CoSn2 (cobalt distannide) in I4/mcm, Pt at the Sn position (Pt_Sn), 1 in 16
functional: r2SCAN+SOC
ΔE_sub: 0.09 eV

Ag21Al2Sn in Immm
functional: GGA-PBEsol
electronic density of states near the Fermi level (within about 0.4 eV): 0.261 states/eV per atom
mixing energy relative to Ag7Al and Ag7Sn in the Fm-3m structure: -3.348 meV per atom

VAu3Se4 in P-43m
functional: GGA-PBEsol
remark: doubtful
conduction-band effective mass: 0.50 m_e

AlGa2 (001) in P4/mmm, 6.1 Å film
functional: LDA
electronic density of states near the Fermi level (within about 0.2 eV): 0.437 states/eV per atom

Ru2VMg in P4/mmm
functional: GGA-PBEsol
elastic Debye temperature θ_D: 442.4 K

Bi5InMg6 (010) in P-1, 13.1 Å film
functional: HSE
WF: 4.12 eV

Ba5Nb4O15 in P-3m1, Re substituting for Nb (6-fold site), 1 in 4
functional: vdW-DF-cx
remark: doubtful: the moment doesn't fit the electron count, so bands are partly filled on this k-mesh
computed largest energy gap near the Fermi level: 1.605 eV
computed electronic gap between occupied and empty levels: 0.000 eV
experiment: Ba5Nb4O15 (P-3m1): optical gap 3.91 eV (at an unstated temperature, from the onset of diffuse reflectance, on a powder)

Sr2As (100) in I4/mmm, 11.9 Å film
functional: PBEsol+D3(BJ)
computed E_gap: 0.00 eV

CdPb2Se3 in P-3m1
functional: HSE12
computed minimum direct band gap: 1.205 eV

Zn4S2SeTe in Pm, P at the S position (P_S) (site 1 of 2), under -2.4% of biaxial strain in the (001) plane ({10-10} on the underlying hexagonal axes), 1 in 8
functional: N12
remark: doubtful: it includes the strain energy of another functional's geometry
ΔE_sub: 1.69 eV

AgScTe2 in P2/m, neutral Sc vacancy (V_Sc) (site 1 of 2), 32-atom cell
functional: GGA-PBEsol
average outward breathing displacement of the defect's nearest neighbours: -0.097 Å
largest displacement of a host atom: 0.145 Å

CrCu4Se4 in I-42m, neutral Cu-on-Se antisite (Cu_Se), 36-atom cell
functional: r²SCAN
electronic density of states near the Fermi level (within about 0.4 eV): 0.454 states/eV per atom
electron spin polarization in an energy window around E_F: 69.04 %
total magnetic moment per cell: 9.009 Bohr magnetons
maximum spin magnetic moment on a single atom: 3.242 Bohr magnetons